{"formula": "orthorhombic CaPbTi2O5S", "sg": "No. 38", "xc": "SevenNet-0 (machine-learned potential)", "remark": "doubtful: the cell is unstable against strain in DFT", "Hill-averaged shear modulus G_H [GPa]": 26.31, "isotropic Young's modulus in the Voigt–Reuss–Hill (VRH) scheme [GPa]": 71.31, "Poisson's ratio from the Hill-averaged bulk and shear moduli": 0.355, "longitudinal wave speed c_L in a polycrystal [km s⁻¹]": 4.848, "S-wave velocity of the polycrystalline material [km s⁻¹]": 2.297, "Debye characteristic temperature from elastic data [K]": 310.9}
{"formula": "TiIrSi2", "case": "(100) film, about 8 Å thick (on the ordered crystal's own axes), with Pt for the outermost Ir", "xc": "r2SCAN meta-GGA", "density of states within about 0.2 eV of the Fermi energy [states/eV per atom]": 0.525}
{"formula": "HfSeTe", "case": "neutral Te-on-Se antisite in a sheet, under +4.8% of biaxial strain in its plane, 36-atom cell", "xc": "DFT (PBE)", "thickness t measured between outermost atomic centres [Å]": 3.493, "mean outward relaxation of the nearest neighbours around the defect [Å]": 0.046, "maximum atomic displacement in the host lattice [Å]": 0.066}
{"formula": "TaNb2N3", "sg": "Cm", "case": "(010) surface, 4.4 Å film", "xc": "r2SCAN meta-GGA", "vacuum work function [eV]": 4.0}
{"formula": "YRu2Si2", "sg": "I4/mmm", "case": "neutral Ru interstitial, 25-atom cell", "xc": "rev-vdW-DF2", "density of states within about 0.4 eV of the Fermi energy [states/eV per atom]": 0.495}
{"formula": "(10-10) hexagonal CoCu surface", "sg": "No. 194", "case": "thickness t = 8.5 Å", "xc": "DFT (PBEsol)", "average nearest-neighbour interatomic distance [Å]": 2.413, "film thickness t from the outermost nuclear positions [Å]": 7.277, "minimum nearest-neighbour distance [Å]": 2.314}
{"formula": "rhombohedral PbSb2Te4", "sg": "No. 166", "case": "2D sheet, 2-layer-thick film", "xc": "rev-vdW-DF2", "E_vac − E_CBM [eV]": 4.6}
{"formula": "cubic Li2AuGa", "sg": "No. 216", "case": "Ge on the Ga site (GeGa), 1-in-8 replacement", "xc": "r2SCAN meta-GGA", "unit-cell edge length a [Å]": 6.160, "average nearest-neighbor distance at the 8-coordinate dopant site [Å]": 2.666, "relative change in volume per atom [%]": -0.134}
{"formula": "(0 1 0) FeB-type titanium monosilicide surface", "case": "thickness t = 5.4 Å", "xc": "MACE-MPA-0 (machine-learned potential)", "γ_surf [J/m^2]": 1.9}
{"formula": "monoclinic ordered Sb2Se1.5Te1.5", "sg": "No. 6", "xc": "r²SCAN+D4", "remark": "doubtful: it includes the strain energy of another functional's geometry", "ΔH_f [eV per atom]": -0.2}
{"formula": "wurtzite-derived zinc silicon nitride", "xc": "DFT-LDA", "remark": "doubtful: it includes the strain energy of another functional's geometry", "ΔH_f [eV per atom]": -1.3}
{"formula": "LiBS2", "sg": "I-42d", "xc": "PET-OMAD-S (machine-learned potential)", "mean atomic volume [Å³ per atom]": 14}
{"formula": "NaMoO2", "sg": "R-3m", "case": "(11-20) surface, 5.7 Å film", "xc": "DFT (PBEsol)", "remark": "doubtful: the gap is so narrow that the bands may be crossed or inverted", "calculated smallest direct gap [eV]": 0.106}
{"formula": "trigonal NbWC", "sg": "No. 156", "case": "Mo on the W site (MoW), 1-in-9 replacement", "xc": "DFT (PBEsol)", "ΔE_sub [eV]": -0.1}
{"formula": "Ga2PSb", "sg": "R-3m", "case": "(11-20) surface, 3.7 Å film", "xc": "PET-OMat-S (machine-learned potential)", "γ_surf [J/m^2]": 0.3}
{"formula": "α-aluminum fluoride", "case": "neutral Al vacancy (VAl), cell size N_atoms = 32", "xc": "r²SCAN+rVV10", "net spin magnetization integrated over the cell [Bohr magnetons]": 3, "largest on-site spin moment [Bohr magnetons]": 0.415}
{"formula": "rhombohedral K4CdP2", "sg": "No. 166", "xc": "r2SCAN meta-GGA", "unit-cell edge length a [Å]": 5.682, "cell length c [Å]": 27.10, "observed": "a = 5.681 Å (single crystal, single-crystal X-ray diffraction)"}
{"formula": "orthorhombic RbNa2BO3", "sg": "No. 59", "case": "Ge on the B site (GeB), 1-in-4 replacement", "xc": "r2SCAN meta-GGA", "unit-cell edge length a [Å]": 5.737, "unit-cell parameter b [Å]": 6.235, "cell length c [Å]": 5.637, "average nearest-neighbor distance at the 3-coordinate dopant site [Å]": 1.767, "relative change in volume per atom [%]": 6.048}
{"formula": "orthorhombic RuWO5", "sg": "No. 38", "xc": "CHGNet 0.3.0 (machine-learned potential)", "Hill-averaged shear modulus G_H [GPa]": 50.63, "isotropic Young's modulus in the Voigt–Reuss–Hill (VRH) scheme [GPa]": 138.2, "Poisson's ratio from the Hill-averaged bulk and shear moduli": 0.364, "longitudinal wave speed c_L in a polycrystal [km s⁻¹]": 6.089, "S-wave velocity of the polycrystalline material [km s⁻¹]": 2.813, "Debye characteristic temperature from elastic data [K]": 395.9}
{"formula": "tetragonal SrSnP", "sg": "No. 129", "xc": "r2SCAN meta-GGA", "remark": "doubtful: it includes the strain energy of another functional's geometry", "ΔH_f [eV per atom]": -0.9}
{"formula": "tetragonal LaSi2TaO8", "sg": "No. 119", "xc": "HSE06@PBE", "calculated energy band gap [eV]": 5.0}
{"formula": "D03 Fe3Ga", "sg": "No. 225", "xc": "DFT (PBE)", "magnetization M [μB/atom]": 1.6}
{"formula": "L11 PtAg", "sg": "R-3m", "case": "(10-10) surface, 5.7 Å film", "xc": "DFT (PBE)", "γ_surf [J/m^2]": 1.4}
{"formula": "wurtzite LiBr", "sg": "P63mc", "case": "neutral Li vacancy, 36-atom cell, Li-rich", "xc": "DFT (PBEsol)", "formation energy [eV]": 4.5}